{"formula": "InBr", "sg": "Cmcm", "xc": "DFT-PBE", "calculated least direct gap [eV]": 1.44, "expt.": "smallest direct gap = 2.33 eV (2 K, polarised reflection)"}
{"formula": "trigonal Te", "case": "on the r2SCAN+rVV10 structure", "xc": "B3LYP", "calculated band gap [eV]": 0.99, "expt.": "band gap = 0.33 eV (0 K)"}